When Al3Pd2Sc3Si (space group P-62m) is calculated with r2SCAN, the average volume per atom is 17.5 Å3/atom.

When SnPbSeTe (space group Pmm2) is calculated with PET-OMAD-S (machine-learned potential), the average volume per atom is 29.9 Å3/atom.

When CrLaB4 (space group Cmmm) is calculated with PBEsol, the average volume per atom is 10.6 Å3/atom.

We ran HSE06 on BiNbTi2Zr4 (space group Amm2) and found that its average volume per atom is 21.1 Å3/atom.

When Sc2SnN (space group P63/mmc) is calculated with SevenNet-0 (machine-learned potential), the average volume per atom is 17.2 Å3/atom.

When Y2MgCa (space group P4/mmm) is calculated with r²SCAN+SOC, the average volume per atom is 32.8 Å3/atom.

When Zn2HgMg2Se5 (space group R3m) is calculated with PBEsol, the average volume per atom is 25.1 Å3/atom.

When calcium disulfide (space group Immm) is calculated with LAK, the average volume per atom is 24.0 Å3/atom.

We ran SevenNet-0 (machine-learned potential) on W6Ni7 (space group R-3m) and found that its average volume per atom is 13.0 Å3/atom.

When AuPt (space group P4/nmm) is calculated with PET-OMat-S (machine-learned potential), the average volume per atom is 16.7 Å3/atom.

We ran PET-OMAD-S (machine-learned potential) on W2NbTa3Hf2Si4 (space group Pm) and found that its average volume per atom is 15.9 Å3/atom.

When In2IrCa (space group Cmcm) is calculated with r2SCAN, the average volume per atom is 22.5 Å3/atom.

When OsRuTe2Se2 (space group C2) is calculated with r2SCAN, the average volume per atom is 21.1 Å3/atom.

When Ba2Au2Sn (space group C2/m) is calculated with r2SCAN, the average volume per atom is 30.5 Å3/atom.

We ran PBEsol on In2BaTe4 (space group P4/nbm) and found that its average volume per atom is 36.2 Å3/atom.

We ran rVV10 on CoC4N2H4Cl2 (space group Cmmm) (remark: doubtful) and found that its average volume per atom is 11.0 Å3/atom. As measured, it has a volume of 11.60 Å³/atom (180 K, diffraction).

We ran PET-OMAD-S (machine-learned potential) on BiAs7Se12 (space group Pm) and found that its average volume per atom is 24.2 Å3/atom.

We ran PBEsol on Ca2PbSrBa4Se6S2 (space group P1) and found that its average volume per atom is 30.2 Å3/atom.

When Sc2NbB6 (space group P6/mmm) is calculated with HSE06, the average volume per atom is 9.5 Å3/atom.

We ran HSE06 on Pb2Cd2RbCs3 (space group Pm) and found that its average volume per atom is 47.9 Å3/atom.

We ran PBEsol on BiAsS3 (space group Pnma) and found that its average volume per atom is 22.6 Å3/atom.

We ran r2SCAN on Ir6Zn5Ge (space group Cmmm) and found that its average volume per atom is 13.6 Å3/atom.

When AgCu2Al4 (space group R-3m) is calculated with PET-OMAD-S (machine-learned potential), the average volume per atom is 14.7 Å3/atom.

We ran MACE-MPA-0 (machine-learned potential) on Rh2La (space group P63/mmc) and found that its average volume per atom is 19.2 Å3/atom. Measurements on Rh2La (Fd-3m) find a volume of 18.49 Å³/atom (diffraction).

We ran PBEsol on Rh2DySi2 (space group I4/mmm) and found that its average volume per atom is 16.0 Å3/atom.

When TiHfCdO5 (space group Cmc21) is calculated with r2SCAN, the average volume per atom is 13.4 Å3/atom.

When TiCo3 (space group I4/mmm) is calculated with PBEsol, the average volume per atom is 11.4 Å3/atom. Experiment gives TiCo3 (Pm-3m) a volume of 11.38 Å³/atom (diffraction).

When Hf2GaN (space group R-3m) is calculated with PBEsol, the average volume per atom is 15.1 Å3/atom.

We ran MACE-MPA-0 (machine-learned potential) on ZnNi2Co (space group R-3m) and found that its average volume per atom is 11.6 Å3/atom.

When PdCuAgAu5 (space group C2/c) is calculated with PBEsol (remark: doubtful: it relaxed to a cell whose proportions differ from the given one's by over 8%), the average volume per atom is 16.0 Å3/atom.

When Cu5Au6Ni (space group Immm) is calculated with r2SCAN, the average volume per atom is 14.4 Å3/atom.

We ran HSE06 on Ti2CeO6 (space group P-31m) and found that its average volume per atom is 11.9 Å3/atom. Experiment gives Ti2CeO6 (C2/c) a volume of 12.28 Å³/atom (diffraction).